| formula | space group | case | method | remark | result | expt. |
|---|---|---|---|---|---|---|
| Ca1 S10 Sc8 Si1 | P$\bar{1}$ | - | r²SCAN | - | ΔE$_f$ -2.08 eV atom⁻¹ | - |
| Co15 Fe8 Ti8 | F$\bar{4}$3m | H$_{\mathrm{i}}$ defect | r²SCAN | - | binding energy of a single interstitial H atom 0.32 eV; relaxation volume of one H interstitial 1.8 Å^3; change in the cell's net magnetic moment due to a single hydrogen interstitial 0.79 μ_B; drop in the cell's total magnetization with one H atom added -0.79 μ_B | - |
| H2 Hf1 O6 Te1 | Cm | - | r²SCAN+D4 | - | ΔE$_f$ -1.79 eV atom⁻¹ | - |
| Ni1 Pr2 Sn6 | Cmmm | - | r²SCAN | 4f moments left out | total magnetic moment per atom 0.00 μB per atom | - |
| Mn1 Sb3 Zr2 | P$\bar{4}$m2 | - | a learned potential, on slabs that it relaxed and DFT didn't | - | average surface energy of the equilibrium crystal shape from slabs relaxed with a machine-learned potential rather than DFT 1.03 J m-2; fractional contribution of the dominant facet family to the Wulff surface area, using MLFF-relaxed rather than DFT-relaxed slabs 59 %; flatness of the equilibrium crystal shape from slabs relaxed with a machine-learning potential rather than DFT 1.2; elongation of the Wulff polyhedron based on surface slabs relaxed by a machine-learned force field instead of DFT 1; ECS sphericity from MLFF-relaxed slabs without DFT relaxation 0.89 | - |
| Li3NiFeSc3O8 | C2 | - | r²SCAN+U | - | signed distance to the hull of all other phases (positive above) 35 meV per atom | - |
| Pd6Si2As | P-62m | - | r²SCAN | - | volume 14.6 A^3/atom | - |
| Pb2 Sn1 Sr3 Te6 | C2/m | (10$\bar{1}$) facet | r²SCAN | - | VBM depth below vacuum 4.54 eV | - |
| L12 Pt$_3$Pb | Pm$\bar{3}$m | (110) facet | r²SCAN | - | surface energy σ 1.14 J m-2 | - |
| Cs2Cd2O3 | P21/m | - | DD-r²SCANH with spin-orbit coupling | - | minimum direct energy gap less the fundamental gap with the dielectric-dependent hybrid DD-r²SCANH 0.00 eV | - |
| Na$_3$As (trisodium arsenide) | P6$_3$cm | - | r²SCAN+rVV10 | - | ΔE$_f$ -0.55 eV atom⁻¹ | formation enthalpy -200 kJ/mol (powder, experimental enthalpy quoted from thermochemical tables) |
| CrB-type HfAl | Cmcm | (130) facet | r²SCAN | - | surface energy σ 2.03 J m-2 | - |